crystal; space group; system; expt.; functional; result
Ti3Co2NiSi3; Cm, No. 8; (001)-plane biaxial strain: +0.75%; -; r2SCAN meta-GGA; "lattice constant a 13.25 Å; lattice constant b 3.840 Å; lattice constant c 5.673 Å; density 5.165 g/cm³; mean distance to the nearest neighbour 2.369 Å; shortest distance from Co to its first shell of neighbours 2.322 Å"
Ta3W2Mo3; Imm2, No. 44; -; -; r2SCAN meta-GGA; "lattice constant a 3.202 Å; lattice constant b 4.567 Å; lattice constant c 18.09 Å; density 15.04 g/cm³; mean distance to the nearest neighbour 2.733 Å; shortest distance from W to its first shell of neighbours 2.691 Å"
C14H8Se2; P21/c; -; a = 12.037, b = 6.025, c = 8.42 Å (on the paper's own axes); r2SCAN+D3(BJ); "lattice constant a 11.84 Å; lattice constant b 6.011 Å; density 2.014 g/cm³; mean distance to the nearest neighbour 1.226 Å; β of the conventional cell 108.2 °"
AmOBr; P4/nmm; -; a = 3.982, c = 7.644 Å (diffraction); rev-vdW-DF2; "lattice constant a 3.940 Å; lattice constant c 7.824 Å; density 9.268 g/cm³; mean distance to the nearest neighbour 2.601 Å"